Task: estimate the HSE06 hybrid DFT result for WC-type niobium mononitride.
Answer: density of electronic states g(E) within roughly 0.2 eV on either side of the Fermi level 0.032 states/eV per atom

Q: What does MS0 give for In2AlNAs2 (P3m1)?
A: The density of electronic states g(E) within roughly 0.2 eV on either side of the Fermi level is 0.089 states/eV per atom.

Q: What does r2SCAN meta-GGA give for ZnScSe2 (R-3m) (on the lattice of MgScSe2)?
A: The density of electronic states g(E) within roughly 0.2 eV on either side of the Fermi level is 0.570 states/eV per atom, the Fermi velocity averaged over the Fermi surface is 2.987 10⁵ m/s, the isotropically averaged Drude plasma energy is 2.786 eV, the bare in-plane plasma frequency ωp,ab is 2.549 eV, the unscreened plasma frequency along c is 3.208 eV and the directionally averaged resistivity–mean free path product is 22.23 10⁻¹⁶ Ω m².

Q: What does BLYP give for D019 Fe3Sn (uniaxial strain ∥ [1-100]: +1%)?
A: The density of electronic states g(E) within roughly 0.2 eV on either side of the Fermi level is 0.615 states/eV per atom, the spin polarisation in the vicinity of the Fermi level is -9.23 % and the maximum local spin moment is 2.392 μB.
Measurements on unstrained Fe3Sn (P63/mmc) find an ordered moment of 2.2 μB (for Fe, saturation magnetisation).

Task: estimate the rev-vdW-DF2 result for Ca2Pd2In (Immm) (cell parameters taken from Ca2Pd2Ag).
Answer: density of electronic states g(E) within roughly 0.2 eV on either side of the Fermi level 0.562 states/eV per atom

Task: estimate the r2SCAN meta-GGA result for TaReSi (P-62m).
Answer: density of electronic states g(E) within roughly 0.2 eV on either side of the Fermi level 0.623 states/eV per atom

Task: estimate the WC result for SrHfPt (P4/nmm).
Answer: density of electronic states g(E) within roughly 0.2 eV on either side of the Fermi level 0.872 states/eV per atom

Task: estimate the rVV10 result for Sn3TeSe5 (R3) (on the lattice of Pt3TeSe5).
Answer: density of electronic states g(E) within roughly 0.2 eV on either side of the Fermi level 0.361 states/eV per atom

Task: estimate the HSE06 hybrid DFT result for AuCu5 (P-62m).
Answer: density of electronic states g(E) within roughly 0.2 eV on either side of the Fermi level 0.242 states/eV per atom

Task: estimate the SOGGA result for BaMgCu2 (R-3m) (cell parameters taken from BaMgAu2).
Answer: density of electronic states g(E) within roughly 0.2 eV on either side of the Fermi level 0.551 states/eV per atom and Fermi velocity averaged over the Fermi surface 5.322 10⁵ m/s

Q: What does PBEsol+D3(BJ) give for AgCu2 (P63/mmc)?
A: The density of electronic states g(E) within roughly 0.2 eV on either side of the Fermi level is 0.281 states/eV per atom.

Task: estimate the r2SCAN meta-GGA result for Cu3Au-type PtCu3.
Answer: density of electronic states g(E) within roughly 0.2 eV on either side of the Fermi level 0.446 states/eV per atom, Fermi velocity averaged over the Fermi surface 5.979 10⁵ m/s, arithmetic mean of the Voigt and Reuss shear moduli 62.84 GPa, Young's modulus (Voigt–Reuss–Hill average) 169.9 GPa, C11 238.5 GPa and C12 167.5 GPa

Q: What does r2SCAN meta-GGA give for Sr2CaAl (P4/mmm)?
A: The density of electronic states g(E) within roughly 0.2 eV on either side of the Fermi level is 0.738 states/eV per atom, the Fermi velocity averaged over the Fermi surface is 3.927 10⁵ m/s, the isotropically averaged Drude plasma energy is 3.450 eV, the bare in-plane plasma frequency ωp,ab is 3.302 eV, the unscreened plasma frequency along c is 3.729 eV and the directionally averaged resistivity–mean free path product is 20.52 10⁻¹⁶ Ω m².

Task: estimate the r2SCAN meta-GGA result for Ti7In (Fm-3m) (remark: doubtful: the average over energy may be far from the value at the Fermi level itself, and can even change the other way).
Answer: density of electronic states g(E) within roughly 0.2 eV on either side of the Fermi level 1.348 states/eV per atom

Task: estimate the mBEEF result for Hf2PdN (P6_3/mmc).
Answer: density of electronic states g(E) within roughly 0.2 eV on either side of the Fermi level 0.615 states/eV per atom

Task: estimate the r2SCAN meta-GGA result for ScRhPt2 (P4/mmm) (uniaxial strain ∥ [100]: +1%).
Answer: density of electronic states g(E) within roughly 0.2 eV on either side of the Fermi level 0.808 states/eV per atom, Fermi velocity averaged over the Fermi surface 4.427 10⁵ m/s, strain-induced change in total energy 1.007 meV atom⁻¹ and σ (uniaxial, tension positive) 2.127 GPa